First-principles data

Al2 Ru2 Si1 (#139) | DFT (r2SCAN) | energy of formation -0.67 eV per atom
Cu5 Na1 S3 (#182) | r2SCAN+rVV10 | energy of formation -0.44 eV per atom
alpha′-Ag₃In | DFT (r2SCAN) | energy of formation -0.04 eV per atom
O6 Si2 Ti1 (#60) | DFT (r2SCAN) | energy of formation -3.09 eV per atom
PtSi (P63/mmc) | DFT (r2SCAN) | energy of formation -0.59 eV per atom [observed: PtSi (Pnma): formation enthalpy = -120 kJ/mol (298.15 K)]
Ag1 La1 Te2 (#14) | r2SCAN+rVV10 | energy of formation -1.23 eV per atom
cubic perovskite lithium barium hydride | DFT (r2SCAN) | energy of formation -0.63 eV per atom
Cu3 K3 Nb2 O2 Te6 (#199) | DFT (r2SCAN) | energy of formation -1.02 eV per atom
Ga7 Se10 (#155) | r2SCAN+rVV10 | energy of formation -0.69 eV per atom
As5 Mg2 Sn2 Tl1 (#1) | DFT (r2SCAN) | energy of formation -0.30 eV per atom
ZnAlSbTe (P2221) | r2SCAN+rVV10 | energy of formation -0.34 eV per atom
CsCaSb (P4/nmm) | HSE06+D3 | energy of formation -0.97 eV per atom
Li1 Mn1 O6 Sc1 W1 (#146) | DFT (r2SCAN) | energy of formation -2.65 eV per atom
2H-CuInO2 (P63/mmc) | DFT (r2SCAN) | energy of formation -1.33 eV per atom
copper germanate (CuGeO₃) (#11) | r2SCAN+U+rVV10 | energy of formation -1.45 eV per atom
Al2 Rh3 Ti1 (#67) | r2SCAN-L | energy of formation -1.01 eV per atom